formula, space group, system, expt., method, remark, result
PdPbF6, R-3, "+2% biaxial strain in the (0001) plane, other dimensions held", -, r2SCAN, -, mean nearest-neighbour distance 1.987 Å; shortest bond length from Pb to its first coordination sphere 2.458 Å; d_max from Pb to its first coordination shell 2.458 Å
GaBNP, #156, -, -, BLYP, -, computed minimum direct band gap 0.422 eV
TiNiGa, I4mm, -, -, r2SCAN+rVV10, -, E_form -0.45 eV atom⁻¹
Sr4Po3S, #221, -, -, r2SCAN, -, volume per atom 37.4 A^3/atom
Nb5TaZr2S12, #1, -, -, GFN1-xTB (tight binding), -, volume per atom 20.1 A^3/atom
AuHgBa2As2, #187, -, -, PBEsol, without LO-TO splitting, highest Γ-point phonon frequency 162 cm^-1
CrMoN, #129, -, -, PBEsol, -, frequency of the lowest Γ-point optical mode (negative values denote imaginary frequencies) 112.7 cm^-1
RbICl2, P63/mmc, -, -, optB88-vdW, -, computed minimum direct band gap 1.825 eV
cinnabar (mercury sulfide), #154, -1.5% (10-10) biaxial strain, "unstrained HgS (hexagonal, P3121): band gap = 2.0 eV (300 K)", DD-r2SCANH, -, computed minimum direct band gap 2.311 eV
chalcopyrite zinc germanium phosphide, #122, shear strain of +3.38% between the [100] and [001] directions, -, PBEsol, -, frequency of the lowest Γ-point optical mode (negative values denote imaginary frequencies) 92.73 cm^-1
CsCl-type TiRu, -, -, volume = 14.42 Å³/atom (diffraction), PET-OMAD-S (machine-learned potential), -, volume per atom 14.1 A^3/atom
TiZrSi2, #31, -, -, r2SCAN, -, electrical resistivity at 300 K 22.3 uOhm cm